First-principles data

compound, space group, case, theory, remark, result, experiment
zabuyelite (dilithium carbonate), -, -, r2SCAN+rVV10, -, volume 9.5 Å³/atom, volume 9.74 Å³/atom (diffraction)
monoclinic gallium sesquioxide, -, -, AM05, -, isotropic shear modulus 72.0 GPa; isotropic Young's modulus 189 GPa; isotropic Poisson's ratio 0.310; elastic constant C11 217 GPa; elastic constant C12 114 GPa; elastic constant C13 126 GPa, "shear modulus 79.9 GPa (single crystal, resonant ultrasound spectroscopy), Young's modulus 228 GPa (β, single crystal), Poisson's ratio 0.295 (β, Voigt average from measured single-crystal stiffnesses)"
As3Sn4, "R-3m, No. 166", -, vdW-DF2, -, energy of formation -0.04 eV/atom, -
C15 ZrMo2, Fd-3m, -, "PBEsol, at 300 K with vibrations, on the crystal relaxed again in that", -, volume 17.9 Å³/atom, volume 18.20 Å³/atom (diffraction)
AuIn2, Fm-3m, -, vdW-DF3-opt2, -, lattice constant a 6.626 Å, "a = 6.52 Å (fluorite, 298 K)"
rock-salt barium monosulfide, -, r2SCAN+rVV10 optimized structure, G0W0 from r2SCAN, -, calculated least direct gap 4.06 eV, "smallest direct gap 3.94 eV (NaCl structure, 2 K, at X)"
cerussite (lead(II) carbonate), "Pnma, No. 62", -, revPBE+D3, D3 may have made this false, lattice constant a 6.244 Å; lattice constant b 5.293 Å; lattice constant c 8.684 Å, "a = 6.141, b = 5.179, c = 8.492 Å (diffraction, on the paper's own axes)"
rock-salt sodium fluoride, -, -, r²SCAN, -, volume 12.0 Å³/atom, "volume 12.49 Å³/atom (341 K, diffraction)"
CsSe3YZn, "Cmcm, No. 63", -, vdW-DF-cx, -, lattice constant a 4.111 Å; lattice constant b 15.732 Å; lattice constant c 10.839 Å, "a = 4.141, b = 15.815, c = 10.928 Å (153 K, diffraction, on the paper's own axes)"
CoBr2, P-3m1, -, r2SCANh, -, spin moment of Co 2.65 μB, "ordered moment 2.8 μB (for Co, by neutron diffraction)"
AlB2-type CrB2, P6/mmm, -, PBE0, -, elastic constant C33 400 GPa; elastic constant C44 172 GPa; elastic constant C66 275 GPa, "C33 343.3 GPa (single crystal, 300 K, rectangular parallelepiped resonance), C44 143.1 GPa (single crystal, 300 K, rectangular parallelepiped resonance), C66 233.2 GPa (single crystal, 300 K, rectangular parallelepiped resonance)"
alpha-magnesium dihydride, -, -, HSE, -, lattice constant a 4.495 Å; lattice constant c 2.997 Å, "a = 4.501, c = 3.01 Å (α, rutile)"